First-principles data

r²SCAN predicts that Ba3Mn2O5F2 (space group I4/mmm, No. 139) has a maximum spin magnetic moment on a single atom of 3.790 μB.
r²SCAN gives Na8VO6 (space group P1, No. 1) a maximum spin magnetic moment on a single atom of 0.940 μB.
LAK gives Cs2VPbCl6 (space group Fm-3m, No. 225) (keeping the Cs2VPbBr6 lattice) a maximum spin magnetic moment on a single atom of 2.669 μB.
PBE+U predicts that NaV2O5 (space group Pmmn) (started as Pmmn) has a maximum spin magnetic moment on a single atom of 0.645 μB.
r²SCAN gives TiBiFe2O6 (space group R3, No. 146) (+3% (0001) biaxial strain) a maximum spin magnetic moment on a single atom of 3.871 μB.
r²SCAN gives LaBiFe2O6 (space group R3, No. 146) (biaxially strained by +1.6% in the (0001) plane, cell otherwise fixed) a maximum spin magnetic moment on a single atom of 3.940 μB, an energy difference ΔE with respect to the unstrained lattice of 7.660 meV/atom and a half-trace of the in-plane stress tensor (compression negative) of 5.946 GPa.
PBE+D2 gives a sheet of H2MnO2 (+2% biaxial strain in its plane) a maximum spin magnetic moment on a single atom of 4.193 μB.
PBEsol gives Mg14CuCoO16 (space group P4/mmm) a maximum spin magnetic moment on a single atom of 2.316 μB.
PBE+U predicts that LiLuCrO4 (space group P4/nmm, No. 129) has a maximum spin magnetic moment on a single atom of 2.260 μB.
PBEsol gives Mn3ZnF8 (space group P-42m, No. 111) (uniaxial [001] strain of +1.2%) a maximum spin magnetic moment on a single atom of 4.465 μB, an energy difference ΔE with respect to the unstrained lattice of 0.468 meV/atom and a uniaxial stress (tension positive) of 1.358 GPa.
PBE+U gives NaV2F7 (space group Cmmm, No. 65) a maximum spin magnetic moment on a single atom of 1.900 μB.
PBE+U gives V3InO6 (space group R3) (spins alternating (10-10) planes) (remark: doubtful: the run may have ended in a false, metastable or unconverged electronic or spin state) a maximum spin magnetic moment on a single atom of 1.795 μB.
Experimentally, unstrained HFeO2 (α (goethite), Pnma) has an ordered moment of 4 μB (for Fe). PBE gives goethite (HFeO2) (+0.75% (001) biaxial strain) (remark: not the ground state) a maximum spin magnetic moment on a single atom of 3.643 μB and a half-trace of the in-plane stress tensor (compression negative) of 1.065 GPa.
PBEsol predicts that CaCrCl5 (space group C2/c, No. 15) (keeping the CaTiCl5 lattice) has a maximum spin magnetic moment on a single atom of 2.602 μB.
r²SCAN predicts that Na2Ni4Zn2O7 (space group P4_2nm, No. 102) has a maximum spin magnetic moment on a single atom of 1.560 μB.
r²SCAN gives CuV3O7 (space group R-3, No. 148) a maximum spin magnetic moment on a single atom of 0.860 μB.
PBE gives Ba2ZrRuO6 (space group P4/mmm, No. 123) (remark: doubtful) a maximum spin magnetic moment on a single atom of 1.457 μB.
PBE+U predicts that SrCr2B2O7 (space group C2, No. 5) has a maximum spin magnetic moment on a single atom of 2.850 μB.
In the lab, unstrained NaFeO2 (β, Pna21) shows an ordered moment of 4.2 μB (for Fe, 290 K). PBEsol+U predicts that NaFeO2 (sodium ferrite) (space group C2/m, No. 12) (+1% (001) biaxial strain) has a maximum spin magnetic moment on a single atom of 4.135 μB.
LDA gives LiCoNbO4 (space group P4_322, No. 95) a maximum spin magnetic moment on a single atom of 2.470 μB.
PBE gives a sheet of MnBi2S4 a maximum spin magnetic moment on a single atom of 4.705 μB.
r²SCAN predicts that NaNi2P2O8 (space group P21/c) has a maximum spin magnetic moment on a single atom of 1.530 μB.
PBE+U gives Na2CoV2O7 (space group P-42_1m, No. 113) a maximum spin magnetic moment on a single atom of 2.670 μB.
Measurements on PdCrO2 (R-3m) find an ordered moment of 2.2 μB (for Cr, at 2 K, by neutron diffraction, on a single crystal). LDA predicts that PdCrO2 (space group C2/m, No. 12) (uniaxial [010] strain of +3%, laterally clamped) has a maximum spin magnetic moment on a single atom of 2.509 μB.
As measured, CoSb2O4 (P42/mbc) has an ordered moment of 3.73 μB (for Co). LDA predicts that schafarzikite-type CoSb2O4 has a maximum spin magnetic moment on a single atom of 2.450 μB.
r²SCAN predicts that BeNi2O4 (space group Fd-3m, No. 227) has a maximum spin magnetic moment on a single atom of 1.050 μB.
PBE predicts that CoPd3Sn2Bi2 (space group Cmc2_1, No. 36) has a maximum spin magnetic moment on a single atom of 0.950 μB.
PBE gives LiHFePO5 (space group P-1, No. 2) (opposite spins on successive (001) layers) a maximum spin magnetic moment on a single atom of 3.992 μB and an E − EFM (reference started ferromagnetic) of -132.4 meV per Fe atom.
r²SCAN predicts that BaCr2Mo2O11 (space group R-3m, No. 166) has a maximum spin magnetic moment on a single atom of 1.570 μB.
HSE06 gives HfWTi2O8 (space group Cmm2) a maximum spin magnetic moment on a single atom of 0.487 μB.
HSE06 gives CuCrHfSe4 (space group P2/m, No. 10) (uniaxial [001] strain of -1%) a maximum spin magnetic moment on a single atom of 3.113 μB.
PBE+U gives weberite Na2NiCrF7 a maximum spin magnetic moment on a single atom of 2.930 μB.